Calculated properties

Formula	Symmetry	Case	Theory	Remark	Volume [Å³ per atom]	measured
Ge2Si	P3m1	-	PET-OMat-S (machine-learned potential)	-	22.6	-
ZrTi9Ge6	Amm2	+1.6% biaxial strain in the (010) plane	DFT-PBEsol	-	16.4	-
Ca3Mg2 intermetallic	P4/mbm	-	DFT-PBE	-	34.8	-
InGaAl2N4 (indium gallium aluminum nitride)	P-6m2	at 4 GPa	PET-OMAD-S+D3(BJ) (machine-learned potential)	-	11.1	-
YAuCu4 intermetallic	F-43m	+3% biaxial strain in the (001) plane	SevenNet-l3i5 (machine-learned potential)	-	15.5	-
Mg5ZnO6	C2/m	-2% biaxial strain in the (001) plane	DFT-PBE	-	9.4	-
AlIn3N4 (aluminum indium nitride)	Pm-3m	-	DFT-PBE	-	12.1	-
VO (vanadium oxide)	I4/mmm	at 2 GPa	DFT-PBE	-	9.6	VO (Fm-3m) at ambient pressure: volume 8.57 Å³/atom (diffraction)
L10 CuAu	P4/mmm	at 6 GPa	PET-OMat-S (machine-learned potential)	-	14.3	CuAu (P4/mmm) at ambient pressure: volume 14.39 Å³/atom (diffraction)
In3Ga2AlN6 (indium gallium aluminum nitride)	P3m1	-0.5% uniaxial strain along [0001]	DFT-PBEsol	-	13.2	-
rhombohedral TiBaO3	R3m	-	DFT-PBE	-	13.5	volume 12.84 Å³/atom (diffraction)
α-AlH3	-	-	DFT-r2SCAN	-	8.3	AlH3 (Pnnm): volume 9.52 Å³/atom (293 K, diffraction)
Li2NiMn3O8 (lithium nickel manganese oxide)	R-3m	-	DFT-PBE	not the ground state	10.0	-
TiGe (titanium germanide)	F-43m	-	PW91	-	25.1	-
PdSe (palladium selenide)	P42/mmc	-	DFT-PBEsol	-	21.4	PdSe (P42/mbc): volume 19.50 Å³/atom (153 K, diffraction)
Cu3In intermetallic	P-3m1	at 6 GPa	WC	-	13.7	-
In4GeO8	C2/m	-	DFT (LDA)	-	12.9	-
As2Se3	C2/m	-	RPBE+D3	-	24.8	volume 23.13 Å³/atom (diffraction)
Fe2CoNi	Fm-3m	at 6 GPa	EAM (force field)	-	11.1	-
ZrTaGe2	Pmm2	-	DFT-PBEsol	-	17.7	-
spinel V2CuS4	-	at 3 GPa	DFT-PBEsol	doubtful: the run may have ended in a false, metastable or unconverged electronic or spin state	16.0	-
Zn2SiO4	Fd-3m	-	DFT-r2SCAN	-	9.6	Zn2SiO4 (R-3): volume 12.52 Å³/atom (diffraction)
Li2TaVO6 (lithium tantalum vanadium oxide)	R3	-	optB88-vdW	-	10.2	-
TiGeSiO6	P2	-3% uniaxial strain along [010]	rigid-ion Morse (force field)	-	16.5	-
Ti3MoN4 (titanium molybdenum nitride)	Cmmm	-	PET-OMat-S (machine-learned potential)	-	9.7	-
SbBN2	P3m1	-	PET-OMAD-S (machine-learned potential)	-	10.6	-
4H-SiC	-	at 10 GPa	DFT-r2SCAN	-	9.9	SiC (R3m) at ambient pressure: volume 10.35 Å³/atom (diffraction)
Fe3Co4PtPd4 intermetallic	Pmm2	-1.5% biaxial strain in the (010) plane	DFT-PBEsol	-	12.4	-
D022 InPd3	-	started as I4/mmm (form 2)	DFT-PBEsol	-	15.6	-
NaPt4Sb2 (sodium platinum antimonide)	R-3m	-	DFT-PBE	-	20.4	-
KMoIn2F6 (potassium molybdenum indium fluoride)	Fm-3m	-	MACE-MPA-0 (machine-learned potential)	-	19.9	-
Cu2InGaSe4	I-4	+0.75% biaxial strain in the (110) plane	DFT-PBE	-	24.3	-